DFT results

We ran optB88-vdW on monoclinic In4Al2N3P3 [Cm] (remark: doubtful: it includes the strain energy of another functional's geometry) and found that its alloy formation enthalpy from the P3m1 parent compounds Al2NP and In2NP is -14.91 meV/atom.
We ran HSE06@PBE on a neutral interstitial O atom (O(i)) in orthorhombic AlP [Imm2] (under -1% of biaxial strain in the (110) plane, 32-atom cell) and found that its calculated largest eigenvalue gap in the neighborhood of the Fermi level is 2.064 eV and its calculated highest occupied to lowest unoccupied eigenvalue gap is 2.064 eV. Experimentally, undoped AlP (F-43m) has a band gap of 2.45 eV (300 K, indirect).
We ran rVV10 on tetragonal Ti4Pb2CaSrO12 [I4/mmm] (remark: doubtful: it includes the strain energy of another functional's geometry) and found that its alloy formation enthalpy from the P4/mmm parent compounds SrPbTi2O6 and CaPbTi2O6 is 0.911 meV/atom.
When a neutral In vacancy (VIn) (next to 4 Sb) in trigonal AlInSbAs [P3m1] (36-atom cell) is calculated with PBEsol+D3(BJ) (remark: doubtful), the net spin magnetic moment per cell is 0.001 μ_B and the maximum atom-resolved spin moment is 0.000 μ_B.
We ran PET-MAD-S 1.6 (machine-learned potential) on hexagonal NbTa2N3 [P-62c] and found that its Hill-averaged shear modulus G_H is 169.4 GPa, its VRH-averaged elastic modulus E is 420.4 GPa, its C11 is 475.5 GPa, its C12 is 207.8 GPa, its C13 is 117.1 GPa and its C33 is 602.6 GPa.
We ran DFT-LDA on a sheet of NaSbSeTe [Pmn21] (1 layer) and found that its IP is 4.94 eV.
We ran PBE+D3 on the (11-20) surface plane of trigonal Cd2SnSe2Te [P-3m1] (8.3 Å film) and found that its EA is 4.36 eV.
We ran MACE-MPA-0 (machine-learned potential) on Cs4TeSe5 [Cm] and found that its bulk elastic modulus is 12 GPa.
When a neutral Al vacancy (VAl) in cubic ordered Ga0.75Al0.25N [P-43m] (32-atom cell, from the pure elements) is calculated with SevenNet-l3i5 (machine-learned potential), the defect formation enthalpy ΔH_f is 9.06 eV.
We ran DFT (PBE) on the (010) surface plane of orthorhombic Zn5SSe3Te [Imm2] (6.0 Å film) and found that its IP is 5.11 eV.
When a sheet of Sn3Se5S is calculated with DFT (PBEsol) (remark: doubtful: the cell and its end members may not have kept one structure), the mixing energy relative to isostructural SnSe2 and SnS2 sheets is 2.659 meV/atom.
When monoclinic Sn2Zn2CdMgO8 [Pm] is calculated with DFT (PBE), the formation energy per atom is -1.59 eV/atom.
We ran LAK on a C substitutional on N (CN) (site 1 of 3) in monoclinic ordered Sc0.6In0.4N [C2/m] (1 in 15) (remark: doubtful: it includes the strain energy of another functional's geometry) and found that its ΔE_sub is 4.00 eV.
When a neutral As vacancy in Al3P2As [P3m1] (24-atom cell) is calculated with PBE0, the calculated highest occupied to lowest unoccupied eigenvalue gap is 0.000 eV.
When the (11-20) surface plane of trigonal VWHfC3 [P3m1] (7.8 Å film) is calculated with DFT (PBEsol) (remark: doubtful: it includes the strain energy of another functional's geometry), the surface energy σ is 3.27 J/m^2.
We ran r2SCAN meta-GGA on tetragonal SnTiO4 [I-4m2] and found that its elastic Debye temperature θ_D is 459.5 K.
When orthorhombic Zn3MgS3Te [Amm2] is calculated with MACE-MPA-0 (machine-learned potential), the Hill-averaged shear modulus G_H is 20.99 GPa, the VRH-averaged elastic modulus E is 56.02 GPa, the highest zone-center phonon frequency of the computed cell is 294.0 cm^-1, the alloy formation enthalpy from the Amm2 parent compounds Zn4S3Te and Mg4S3Te is -29.38 meV/atom, the Poisson's ratio (Voigt–Reuss–Hill average) is 0.334 and the longitudinal wave velocity of the polycrystalline aggregate is 4.599 km s⁻¹.
When a sheet of monoclinic ReMoS4 [C2/m] (1 layer) is calculated with PBE+D3(BJ), the cleaving energy is 0.59 J/m^2.
We ran DFT (PBEsol) on a sheet of Sn2HfTeSe5 and found that its average DOS within approximately ±0.4 eV of the Fermi level is 0.204 states/eV per atom and its mixing energy relative to isostructural HfSn2Se6 and HfSn2Te6 sheets is -0.219 meV/atom.
When rhombohedral PbRb3CsCl6 [R-3c] is calculated with DFT (PBE), the average electron effective mass is 1.34 m_0.
When the (11-20) surface of InGaAlSb3 [P3m1] (6.6 Å film) is calculated with HSE06 hybrid DFT, the EA is 4.54 eV.
We ran AM05 on the (10-10) surface plane of hexagonal In5Mg [P-62m] (10.1 Å film) and found that its average DOS within approximately ±0.2 eV of the Fermi level is 0.470 states/eV per atom.
When the (11-20) surface plane of Li3N-type Na3N (6.6 Å film) is calculated with DFT (PBEsol), the mean NN distance is 2.340 Å, the slab thickness between the outermost nuclei is 5.021 Å and the shortest nearest-neighbor distance is 2.301 Å.
When the (11-20) surface of GaAlP2 [P3m1] (3.8 Å film) is calculated with r2SCAN meta-GGA, the IP is 6.10 eV.
When the (11-20) surface of AgCuGa2O4 [P-6m2] (7.5 Å film) is calculated with DFT (PBEsol), the mean NN distance is 1.901 Å, the slab thickness between the outermost nuclei is 6.089 Å and the shortest nearest-neighbor distance is 1.824 Å.
When spinel Cr2CdS4 is calculated with HSE06 hybrid DFT, the magnetization M is 0.86 μ_B/atom. As measured, it has a saturation moment per atom of 0.8571 μB.
When the (010) surface plane of orthorhombic ordered In0.5Al0.5N [Pmc21] (17.4 Å film) is calculated with DFT (PBE), the surface energy σ is 1.45 J/m^2.
We ran DFT (PBE) on the (11-20) surface plane of NiAs-type BiPt (4.3 Å film) and found that its average DOS within approximately ±0.2 eV of the Fermi level is 0.467 states/eV per atom.
We ran DFT (PBEsol) on a sheet of PdTa2TeS2Se3 and found that its average DOS within approximately ±0.4 eV of the Fermi level is 0.175 states/eV per atom.
We ran PET-OMAD-S (machine-learned potential) on the (11-20) surface of Al2NP [P3m1] (5.2 Å film) and found that its surface energy σ is 0.80 J/m^2.
We ran DFT-LDA on P substituting for S (site 3 of 3) in Mo2S3Se [P21/m] (8.33% P) and found that its calculated highest occupied to lowest unoccupied eigenvalue gap is 0.000 eV.
We ran DFT (PBEsol) on a neutral Ge antisite on the Si site (GeSi) (site 2 of 2) in hexagonal ordered Pd2Ge0.5Si0.5 [P-6] (36-atom cell) and found that its average outward movement of the atoms coordinating the defect site is 0.044 Å and its largest displacement magnitude among host-lattice atoms is 0.056 Å.